Computed values

compound & space group & case & functional & remark & result & lab value \\
\hline
ordered Ta$_{0.5}$Nb$_{0.5}$Te$_{2}$ & P$\bar{6}$m2 & -1% biaxial strain in the (0001) plane & rev-vdW-DF2 & - & volume per atom 26.5 Å^3/atom & - \\
epsilon-TiH$_{2}$ & - & - & LAK & - & density of states within about 0.2 eV of the Fermi energy 0.322 states/eV per atom; direction-averaged ω$_{p}$ 3.193 eV; basal-plane Drude plasma energy ħω_p 3.149 eV; unscreened plasma frequency along c 3.281 eV; orientationally averaged ρλ figure of merit 16.79 10⁻¹⁶ Ω m²; basal-plane ρλ 17.37 10⁻¹⁶ Ω m² & - \\
6H-CdI$_{2}$ & P$\bar{3}$m1 & +3% biaxial strain in the (0001) plane, other dimensions held & PBE+D3(BJ) & - & energy difference ΔE with respect to the unstrained lattice 10.61 meV atom⁻¹; average in-plane stress (tensile positive) 1.500 GPa & - \\
Zr2NTe & Pmm2 & -3% biaxial strain in the (100) plane & PBE & - & distance from zirconium to the furthest atom in its first coordination sphere 2.456 Å; perpendicular strain ε$_{⊥}$ along the (100) normal 1.148 % & - \\
Nb$_{2}$FeGe$_{4}$ & Cmcm & - & PBE & - & maximum local spin moment 2.530 μ_B & - \\
InAlNSb & P3m1 & +3% shear strain between [11-20] and [1-100] & CHGNet 0.3.0 (machine-learned potential) & - & energy difference ΔE with respect to the unstrained lattice 0.467 meV atom⁻¹; τ$_{shear}$ 0.236 GPa & - \\
TiSnSi2O8 & C2 & - & MACE-MPA-0+D3(BJ) (machine-learned potential) & - & formation energy from the elements -2.62 eV atom⁻¹ & - \\
β-Si3N4 & P63/m & -0.8% biaxial strain in the (10-10) plane & non-SCC DFTB (tight binding) & - & volume per atom 10.4 Å^3/atom & unstrained Si3N4 (P63/m): volume 10.40 Å³/atom (295 K, diffraction) \\
Mn$_{3}$Fe$_{3}$Ga$_{2}$ & C2/m & - & PBEsol & - & smallest first-neighbour distance of iron 2.503 Å; distance from iron to the furthest atom in its first coordination sphere 2.612 Å & - \\
ordered Ta$_{0.25}$Nb$_{0.75}$P & Pm & -0.5% uniaxial strain along [001] & r2SCAN & - & density of states within about 0.2 eV of the Fermi energy 0.626 states/eV per atom & - \\
InGa$_{4}$AlN$_{6}$ & P3m1 & - & MACE-MPA-0 (machine-learned potential) & - & formation energy from the elements -0.55 eV atom⁻¹ & - \\
BiSb$_{3}$Se$_{4}$Te$_{2}$ & - & sheet, -0.8% biaxial strain in its plane & HSE06@PBE & - & valence band maximum below the vacuum level 5.81 eV & - \\
LiAg$_{3}$Cl$_{4}$ & P$\bar{4}$3m & -3% biaxial strain in the (001) plane & LDA & - & calculated lowest direct band-gap energy E$_{dir}$ 1.622 eV & - \\
ilmenite-type ZnSnO3 & R-3 & +1% biaxial strain in the (0001) plane & rigid-ion Morse (force field) & - & volume per atom 11.4 Å^3/atom & - \\
Bi$_{4}$PO$_{4}$Cl & C2/m & - & HSE06@PBE & - & calculated lowest direct band-gap energy E$_{dir}$ 0.998 eV & - \\
ZnNiSi$_{2}$O$_{6}$ & C2/c & - & PET-OMat-S (machine-learned potential) & without LO-TO splitting & maximum zone-center phonon frequency (no LO-TO splitting) 1038 cm^-1 & - \\